DFT results

[r2SCAN meta-GGA] Mo16TcNi31 [Fmm2], no spin: ΔHf = -0.03 eV atom⁻¹
[BEEF-vdW] Ti3Pd12Cd [P4/mmm, #123]: ΔHf = -0.54 eV atom⁻¹
[r2SCAN meta-GGA] LaCu3 [Cmcm]: ΔHf = -0.14 eV atom⁻¹
[r2SCAN meta-GGA] hexagonal antiperovskite Ba3SbN: ΔHf = -1.09 eV atom⁻¹
[r²SCAN+rVV10] Hg12Ga [Im-3, #204]: ΔHf = 0.03 eV atom⁻¹
[r2SCAN meta-GGA] Re2FeSn [F-43m]: ΔHf = 0.45 eV atom⁻¹
[HSE06 hybrid DFT] GdFeO3-type YTiO3: ΔHf = -3.43 eV atom⁻¹
[r2SCAN meta-GGA] ScGa7N8 [Cm]: ΔHf = -0.77 eV atom⁻¹
[r2SCAN meta-GGA] AsTeS2 [P1, #1]: ΔHf = -0.07 eV atom⁻¹
[r²SCAN+rVV10] ordered HgTe0.8S0.2 [P3m1, #156]: ΔHf = -0.14 eV atom⁻¹
[OFR2] Mn3FeCo4 [P4/mmm, #123]: ΔHf = -0.12 eV atom⁻¹
[rev-vdW-DF2] InGeTe3 [P-31m]: ΔHf = -0.16 eV atom⁻¹
[r²SCAN+rVV10] InSb2Se [P-1]: ΔHf = -0.26 eV atom⁻¹
[r2SCAN meta-GGA] ZnNiPt2O6 [Cmmm, #65]: ΔHf = -0.97 eV atom⁻¹
[r²SCAN+rVV10] NbIr [P4/mmm]: ΔHf = -0.58 eV atom⁻¹
[r2SCAN meta-GGA] Ba4CoNbO8 [Cmmm]: ΔHf = -2.78 eV atom⁻¹
[r2SCAN meta-GGA] Ru16Si15Sb [Fm-3m, #225]: ΔHf = -0.56 eV atom⁻¹
[r²SCAN+rVV10] Cu16Mg8Sn7MoTe32 [I-42m]: ΔHf = -0.33 eV atom⁻¹
[r2SCAN meta-GGA] Li2BaGa3 [Cmcm, #63]: ΔHf = -0.41 eV atom⁻¹
[r2SCAN meta-GGA] Cu9In11Se20 [I-4, #82]: ΔHf = -0.53 eV atom⁻¹
[r2SCAN meta-GGA] Ba3Ga4O9 [P-1, #2]: ΔHf = -2.53 eV atom⁻¹
[r2SCAN meta-GGA] CoSi35C36 [P3m1]: ΔHf = -0.24 eV atom⁻¹
[B3LYP] Cu8Zn15BeAl8S32 [I-4]: ΔHf = -1.07 eV atom⁻¹
[r²SCAN+rVV10] CsK2BS3 [Pmmn, #59]: ΔHf = -1.21 eV atom⁻¹
[r2SCAN meta-GGA] Y15NiGe16O56 [Cm]: ΔHf = -2.75 eV atom⁻¹
[r2SCAN meta-GGA] Cd2ZnSe3 [Cc, #9]: ΔHf = -0.79 eV atom⁻¹
[r2SCAN meta-GGA] Hf12Zn12N4Cl [R3m], no spin: ΔHf = -0.76 eV atom⁻¹
[vdW-DF-cx] CdI2-type nickel ditelluride: ΔHf = -0.25 eV atom⁻¹; vs expt.: formation enthalpy = -21 kcal/mol, or -0.304 eV/atom (298 K)
[DFT (PBEsol)] β-PdCu: ΔHf = -0.11 eV atom⁻¹; vs expt.: formation enthalpy = -25.3 kJ/mol, or -0.131 eV/atom
[vdW-DF-cx] Sb3AsS6 [Pmc21, #26]: ΔHf = -0.27 eV atom⁻¹
[vdW-DF-cx] Ba2RhZn [P63/mmc]: ΔHf = -0.30 eV atom⁻¹
[r2SCAN meta-GGA] orthorhombic Gd2TiO5: ΔHf = -3.66 eV atom⁻¹